Computed values

Calculations on substitutional Ti on the In site (Ti(In)) (next to 3 As and 1 Sb) in Al2InAs2Sb [No. 6] (1 in 4) with HSE06 yield a calculated maximum gap around the Fermi energy of 1.216 eV, a calculated E_LUMO − E_HOMO of 1.216 eV, a net spin magnetization integrated over the cell of 1 μ_B and a largest on-site spin moment of 0.897 μ_B.
With PBEsol+D3(BJ), we obtain for substitutional S on the Se site (S(Se)) (site 2 of 4) in KAsSe2 [No. 9] (1 in 16) a calculated maximum gap around the Fermi energy of 1.495 eV and a calculated E_LUMO − E_HOMO of 1.495 eV.
Calculations on SnCa2GeSe4 [No. 10] with DD-RSH-CAM yield a calculated maximum gap around the Fermi energy of 1.617 eV and a calculated E_LUMO − E_HOMO of 1.617 eV.
Calculations on Al2AsBi [No. 122] with PBEsol yield a calculated maximum gap around the Fermi energy of 0.627 eV and a calculated E_LUMO − E_HOMO of 0.627 eV.
Calculations on neutral antisite S on the Te sublattice (S(Te)) in Hf3S5Te [No. 157] (54-atom cell) with optB86b-vdW yield a calculated maximum gap around the Fermi energy of 0.795 eV and a calculated E_LUMO − E_HOMO of 0.795 eV.
In experiments on Ge0.2Si0.8 (alloy, amorphous), the optical gap is 1.62 eV (film, hydrogenated (a-Si1-xGex:H), glow discharge). With PBEsol, we obtain for substitutional Sn on the Ge site (Sn(Ge)) in ordered Ge0.2Si0.8 [No. 141] (1 in 10) a calculated maximum gap around the Fermi energy of 0.342 eV and a calculated E_LUMO − E_HOMO of 0.342 eV.
As measured, undoped Hf3N4 (cubic Th3P4 type, I-43d) has a band gap of 1.8 eV (nearly direct; spectroscopy combined with theory, soft X-ray spectroscopy). Calculations on substitutional Te on the Hf site (Te(Hf)) in cubic Hf3N4 [No. 220] (1 in 24) with r²SCAN yield a calculated maximum gap around the Fermi energy of 1.377 eV and a calculated E_LUMO − E_HOMO of 1.377 eV.
With r²SCAN, we obtain for a neutral Fr vacancy (8-fold site) in Fr3LuF6 [I4/m] (30-atom cell) a calculated maximum gap around the Fermi energy of 6.095 eV and a calculated E_LUMO − E_HOMO of 0.000 eV.
Experiment gives Hf2SSe3 (alloy, P-3m1) a band gap of 1.35 eV (300 K, optical absorption edge). With rev-vdW-DF2, we obtain for Hf2SSe3 [P3m1] a calculated maximum gap around the Fermi energy of 0.319 eV and a calculated E_LUMO − E_HOMO of 0.319 eV.
With PBEsol, we obtain for substitutional Ta on the Pb site (Ta(Pb)) in MnPbMg2O6 [No. 146] (1 in 4) a calculated maximum gap around the Fermi energy of 0.662 eV and a calculated E_LUMO − E_HOMO of 0.000 eV.
With HISS, we obtain for a sheet of ordered GaTe0.5S0.5 a calculated maximum gap around the Fermi energy of 2.416 eV and a calculated E_LUMO − E_HOMO of 2.416 eV.
In the lab, undoped GaCuO2 (R-3m) shows a band gap of 2.55 eV (powder, optical absorption). With Hartree-Fock+SOC, we obtain for substitutional Bi on the Ga site (Bi(Ga)) in α-GaCuO2 (25% Bi) a calculated maximum gap around the Fermi energy of 8.986 eV and a calculated E_LUMO − E_HOMO of 8.986 eV.